Simulation summary

r²SCAN gives Ce2ReN3 (Immm, #71) a density ρ of 10.00 g/cm3, an E_hull (compound itself excluded from the hull) of -24 meV/atom, an E_coh per atom of 6.30 eV per atom and a D(E_F) of 0.56 per eV per atom. r²SCAN+U gives MgW2O6 (Pbcn) a formation energy from the elements of -2.37 eV per atom. r²SCAN+rVV10 gives magnesium tellurite (R-3, #148) a G-modulus of 29 GPa and a Young's modulus of 69 GPa. r²SCAN gives Sc3Co4Pd2In2Sn (Immm, #71) a site magnetic moment (max.) of 1.53 μ_B, a saturation magnetisation μ_0M_s of 0.00 T, an abs((N_↑ − N_↓)/(N_↑ + N_↓)) at E_F of 0.00 % and an energy advantage of parallel spin alignment over the best alternative arrangement of -55 meV per magnetic atom. r²SCAN+rVV10 gives ZnIn2P2Te (Imm2, #44) a G-modulus of 30 GPa and a Young's modulus of 78 GPa. HSE06 gives Cs3Ag3Bi2 (I-43m, #217) a calculated band gap of 0.47 eV. r²SCAN gives ZnScNb2N5 (P4/mmm) a formation energy from the elements of -0.85 eV per atom. r²SCAN+rVV10 gives Ta2Ni5Ir2Se (P4/nmm, #129) (NM calculation) a formation energy from the elements of -0.43 eV per atom. r²SCAN+U+rVV10 gives NiCrF7 (I4/m, #87) a formation energy from the elements of -2.23 eV per atom. HSE06 predicts that corundum (aluminum oxide) has a calculated band gap of 8.10 eV. Measurements on it find a band gap of 8.8 eV (α, 300 K). r²SCAN gives a Co2CrSi Heusler alloy(211) slab a vacuum work function of 4.30 eV. G0W0@r²SCAN predicts that Cd4Ta2O9 (P-3c1, #165) (start: r²SCAN) has a minimum direct G0W0 band gap (r2SCAN starting point) of 4.17 eV and a direct QP gap minus fundamental QP gap (G_0W_0 from r2SCAN) of 0.07 eV. r²SCAN predicts that Fe2SiO4 (R3m) has an E(lowest non-altermagnetic order) − E(lowest altermagnetic order) of -76.2 meV per magnetic atom. LDA gives CuBi (R-3) a volume of 22.0 Å³/atom. r²SCAN predicts that Cs2Pt (P63/mmc) (no spin) has a formation energy from the elements of -0.09 eV per atom. r²SCAN predicts that B2 NiAl (Pm-3m) has a volume of 11.7 Å³/atom. Experiment gives NiAl (Pm-3m) a volume of 11.96 Å³/atom (diffraction). r²SCAN+rVV10 predicts that silver orthophosphate (P-43n, #218) has a magnetization M of 0.00 μB/atom. r²SCAN predicts that a ZrTaN3(111) slab (Ibca, #73) has a valence band maximum below the vacuum level of 5.55 eV. r²SCAN gives Li2SrNiCuN2 (Amm2, #38) a formation energy from the elements of -0.47 eV per atom. r²SCAN+rVV10 gives W3O4Se2 (P6_3/m, #176) a volume of 15.4 Å³/atom. r²SCAN+rVV10 gives ZrSn2Se6 (I4/mmm, #139) a calculated band gap of 0.00 eV. r²SCAN gives K8MnGa4Al3O16(OH)4 (P1, #1) a density ρ of 3.10 g/cm3, an E_hull (compound itself excluded from the hull) of 29 meV/atom and an E_coh per atom of 4.50 eV per atom. r²SCAN+rVV10 predicts that RbAgMoS4 (I-4, #82) has a G-modulus of 10.2 GPa and a Young's modulus of 26.4 GPa. r²SCAN predicts that NaTaWN4 (Pmn21) has a magnetization M of 0.00 μB/atom.